DFT results

1. hexagonal SiS₂ [No. 180]: HSE06@PBE theoretical electronic band gap 3.14 eV
2. rhombohedral AlInO₃ [No. 155]: PBE me* 0.25 m_e
3. rhombohedral Ba₂OS [No. 166]: HSE06@PBE theoretical min. direct gap 3.175 eV
4. orthorhombic ZrSi₃O₈ [No. 42], -3% uniaxial strain along [001], other dimensions held: PET-MAD-S 1.6+D3(BJ) (machine-learned potential) strain energy per atom 6.234 meV per atom, stress along the uniaxial loading direction (positive for tension) -3.188 GPa
5. orthorhombic ZrGeO₄ [No. 47]: PBE transverse sound velocity vt of the polycrystalline aggregate 4.143 km s⁻¹, Debye temperature from elastic constants 607.4 K
6. orthorhombic Mo₃TaS₈ [No. 44], +0.5% uniaxial strain along [001]: PBE+D3(BJ) strain energy per atom 0.233 meV per atom, stress along the uniaxial loading direction (positive for tension) 1.018 GPa
7. hexagonal TaTe₂ [No. 194]: optB88-vdW ΔHf -0.29 eV per atom
8. MgZrRuZn [F-43m]: SevenNet-l3i5 (machine-learned potential) isotropic shear modulus μ (Hill approximation) 18.40 GPa, Young's modulus E in the Hill approximation 52.15 GPa, C11 112.4 GPa, C12 101.2 GPa, C44 38.52 GPa, VRH Poisson's ratio 0.417
9. tetragonal ZrHfO₄ [No. 123], at 8 GPa: mBJ me* 1.12 m_e
10. rock-salt ZnO [Fm-3m], +1.6% biaxial strain in the (001) plane, other dimensions held: GW (G0W0@LDA) theoretical electronic band gap 2.36 eV; vs expt.: unstrained ZnO (wurtzite, P63mc): band gap = 3.2 eV
11. hcp Ru [No. 194], at 6 GPa: EAM (force field) min. optical phonon freq. at Γ (imag. as negative) 149.1 cm-1
12. rhombohedral AlGa₂InSb₄ [No. 160], -1% uniaxial strain along [11-20]: PBEsol strain energy per atom 0.671 meV per atom, stress along the uniaxial loading direction (positive for tension) -0.704 GPa
13. orthorhombic Ge₃Si₅ [No. 38]: PET-OMAD-S (machine-learned potential) (remark: without LO-TO splitting) highest optical phonon frequency at Γ 480 cm-1
14. Cu2Sb-type AlMnGe, -3% uniaxial strain along [001]: WC N(E) within ~0.2 eV of EF 0.587 states/eV per atom, spin polarisation in the vicinity of the Fermi level -63.24 %, max. atomic spin moment ms 1.609 μB; vs expt.: unstrained AlMnGe (Cu2Sb type, P4/nmm): ordered moment = 1.7 μB (for Mn, M(I) site)
15. trigonal V₂N₃ [No. 164]: PBE theoretical electronic band gap 0.00 eV
16. TaVO5 [P2/m], +3% biaxial strain in the (001) plane: PET-MAD-S 1.6 (machine-learned potential) (remark: doubtful: it relaxed to a cell whose proportions differ from the given one's by over 8%) strain energy per atom 5.152 meV per atom, mean in-plane stress (negative in compression) 1.693 GPa
17. VS₂, 2D form: PBEsol nearest-neighbor distance averaged over all atoms 2.339 Å, thickness d from the bottommost to the topmost atom 2.974 Å, a-axis lattice constant 3.129 Å, mean distance d_avg of the 6 nearest atoms from the V site 2.339 Å
18. cubic AlScO₃ [No. 221]: rigid-ion Morse (force field) (remark: without LO-TO splitting) highest optical phonon frequency at Γ 835 cm-1
19. orthorhombic Zr₂HfSiO₈ [No. 47]: MACE-MPA-0 (machine-learned potential) B0 209 GPa
20. tetragonal NbTaAg₂O₆ [No. 83]: MACE-MPA-0 (machine-learned potential) isotropic shear modulus μ (Hill approximation) 78.78 GPa, Young's modulus E in the Hill approximation 203.0 GPa, C11 237.2 GPa, C12 115.9 GPa, C13 93.98 GPa, C33 372.0 GPa
21. tetragonal Re₂GaCsO₆ [No. 123], +1.12% shear strain between [100] and [001]: PBEsol N(E) within ~0.2 eV of EF 0.567 states/eV per atom, strain energy per atom 0.281 meV per atom, τ 0.600 GPa
22. orthorhombic InNi₂Sb [No. 31], +0.75% uniaxial strain along [010]: WC N(E) within ~0.2 eV of EF 0.397 states/eV per atom
23. orthorhombic MoWSe₄ [No. 51]: PBE+D3(BJ) a-axis lattice constant 12.74 Å, b 3.277 Å, length of lattice vector c 5.677 Å, calculated density 8.346 g cm⁻³, nearest-neighbor distance averaged over all atoms 2.529 Å, minimum first-shell distance around W 2.527 Å
24. trigonal PtS₂ [No. 164], +2% biaxial strain in the (0001) plane, other dimensions held: GFN1-xTB (tight binding) (remark: without LO-TO splitting) highest optical phonon frequency at Γ 270 cm-1; vs expt.: PtS2 (P-3m1): highest zone-centre phonon = 343 cm⁻¹ (film, Raman)
25. tetragonal TiBa₂O₄ [No. 139]: PBE min. optical phonon freq. at Γ (imag. as negative) -168.4 cm-1, mean high-frequency relative permittivity 5.189, long-wavelength refractive index n∞ averaged over polarisation directions 2.278; vs expt.: TiBa2O4 (P21/c): refractive index = 1.954 (at 589 nm, greatest principal value)
26. orthorhombic TaLiO₃ [No. 62]: SevenNet-l3i5+D3(BJ) (machine-learned potential) ΔHf -2.66 eV per atom; vs expt.: TaLiO3 (hexagonal, R3c): formation enthalpy = -1419.2 kJ/mol, or -2.9418 eV/atom (298 K)
27. ZrS₂, 2D form: HSE06 ionization energy 6.89 eV
28. rhombohedral V₂Ti₄HfN₇ [No. 160]: r²SCAN (remark: doubtful: it includes the strain energy of another functional's geometry) ΔHf -1.68 eV per atom
29. orthorhombic GaBiFeO₄ [No. 74]: PBE+U max. atomic spin moment ms 3.750 μB
30. cubic CdF₂, -3.6% biaxial strain in the (001) plane: GW (G0W0@PBE) theoretical electronic band gap 5.66 eV; vs expt.: unstrained CdF2 (Fm-3m): band gap = 8.0 eV (approximate)
31. trigonal Al₂Ga₃InN₆ [No. 156]: PET-MAD-S 1.6 (machine-learned potential) cell volume per atom 11.7 Å3/atom
32. In2GaAlO6 [R3]: PBEsol ΔHf -2.07 eV per atom